Computed values

In experiments on InSbSe3 (α, orthorhombic), the band gap is 1.1 eV. With evGW@r²SCAN, we obtain for InSbSe3 in Cmc21 a theoretical band-gap energy of 0.72 eV.
Calculations on Bi3GaSe3Te3 in Pm with LDA yield a cell volume per atom of 28.7 Å^3/atom.
With LDA, we obtain for IrV2Ti2 in I4/mmm an electronic density of states near the Fermi level (within about 0.2 eV) of 0.956 states/eV per atom.
As measured, BP (F-43m) has a smallest direct gap of 4.25 eV (film, photo- and electroreflectance). With r²SCANh, we obtain for wurtzite BP (under uniaxial strain of +3% in the [11-20] direction, other dimensions fixed) a theoretical direct band gap of 3.158 eV.
Calculations on Sn4NiPd in P4/mmm with HSEsol yield a cell volume per atom of 20.7 Å^3/atom.
With HSE06, we obtain for Ru2Ni2GeSi in P4mm (on the lattice of Pt2Ni2GeSi) an electronic density of states near the Fermi level (within about 0.2 eV) of 0.153 states/eV per atom, a spin polarization near EF of -46.78 % and a highest spin moment of any atom of 1.344 Bohr magnetons.
Experimentally, Bi2GeO5 (orthorhombic, Cmc21) has an optical gap of 3.35 eV (powder, nanostructure, from absorption edge near 370 nm, nanosheet microflowers, UV-vis diffuse reflectance). With HISS, we obtain for Bi2GeO5 in Cmc21 ((001) in-plane biaxial strain of +3%, no out-of-plane cell relaxation) a theoretical band-gap energy of 4.45 eV.
With r²SCAN+SOC, we obtain for Sr4Ba3O7 in Immm (uniaxially strained by -3.6% along [001]) a theoretical band-gap energy of 2.76 eV.
With r2SCAN, we obtain for MgZrN2 in R-3m (-3% biaxial strain in the (0001) plane, other dimensions held) an average nearest-neighbor distance ⟨dNN⟩ of 2.198 Å, a minimum distance from Zr to its nearest neighbors of 2.188 Å and a maximum distance from Zr to its first-shell neighbors of 2.188 Å.
With DD-r²SCANH, we obtain for WMo2STe4Se in Cm a theoretical band-gap energy of 1.30 eV.
Calculations on SeS3 in P1 with rSCAN (remark: doubtful: it includes the strain energy of another functional's geometry) yield a ΔE_mix vs. C2221 S and C2221 Se of 14.08 meV/atom.
Calculations on PdHfSi in C2/m with PBEsol yield an electronic density of states near the Fermi level (within about 0.2 eV) of 0.382 states/eV per atom, a Voigt–Reuss–Hill shear modulus of 86.74 GPa, an E_Hill of 224.7 GPa, an energy per atom referenced to the Pnma structure of 92.26 meV/atom, a νH of 0.295 and an isotropic aggregate VP of 5.224 km/s.
Calculations on KNaCa2Cl2Br4 in Amm2 with HSE06 yield a compression modulus of 18 GPa.
Calculations on NiCuRu2 in P4mm with SCAN yield a formation enthalpy of 0.17 eV atom⁻¹.
Calculations on AlIn2SbAs2 in Cm with r2SCAN yield a mean distance d_avg of the 4 nearest atoms from the Sb site of 2.762 Å.
Calculations on Ir3Fe in P63/mmc with r²SCAN+SOC (remark: not the ground state) yield an electronic density of states near the Fermi level (within about 0.4 eV) of 0.931 states/eV per atom, a highest spin moment of any atom of 3.119 Bohr magnetons and a maximum absolute m_orb over all atomic sites of 0.093 Bohr magnetons.
With WC, we obtain for PtPd5 in P4/mmm (remark: without LO-TO splitting) a top zone-centre optical mode of 232 cm-1.
Calculations on GaNaSTe in Cc with HSE06 yield a cell volume per atom of 28.0 Å^3/atom.
When AgMgSb (I-4c2) is measured, the volume is 22.27 Å³/atom (diffraction). With WC, we obtain for beta-AgMgSb a cell volume per atom of 22.1 Å^3/atom.
With OFR2, we obtain for TaHf2ZrN4 in P2/m a theoretical band-gap energy of 0.00 eV.
Calculations on GaCd2CuTe4 in I-4 with r2SCAN yield a frequency of the lowest Γ-point optical mode (negative values denote imaginary frequencies) of 42.04 cm-1.
With HSE06, we obtain for GaCsS2 in C2 a theoretical direct band gap of 4.173 eV.
With OFR2, we obtain for ordered Ga0.25Al0.75N in P-4m2 (-1.2% (001) biaxial strain) a cell volume per atom of 10.6 Å^3/atom.
When unstrained ZrSi2 (Cmcm) is measured, the resistivity is 35 μΩ cm. With r2SCAN, we obtain for ZrSi2 in P6422 (cell parameters taken from TaSi2) an electron-phonon resistivity at 300 K of 23.3 μΩ cm.
With LDA, we obtain for ordered Mg0.4Cd0.2Zn0.4Te in I-4m2 a hole conductivity effective mass (directional harmonic mean) of 0.260 m₀.
With v2-sregTM, we obtain for GaAgBe2Se4 in I-42m an electron band mass of 0.20 m₀.
Calculations on ordered Cs0.5Na0.5InBr2 in P2/m with r²SCAN+SOC yield an electron band mass of 0.50 m₀.
Calculations on NbAlO4 in P21/c with RS-DDH yield a theoretical direct band gap of 3.650 eV.
With PBEsol, we obtain for RuLuNaH6 in F-43m a static εr of 12.6.
With HSE06, we obtain for Cu2SrO2 in I41/amd a frequency of the lowest Γ-point optical mode (negative values denote imaginary frequencies) of 68.40 cm-1.
With BEEF-vdW, we obtain for AlPt6Sc in P4/mmm a formation enthalpy of -0.84 eV atom⁻¹.
With optB88-vdW, we obtain for CuAg2W in Pmmm a cell volume per atom of 15.8 Å^3/atom.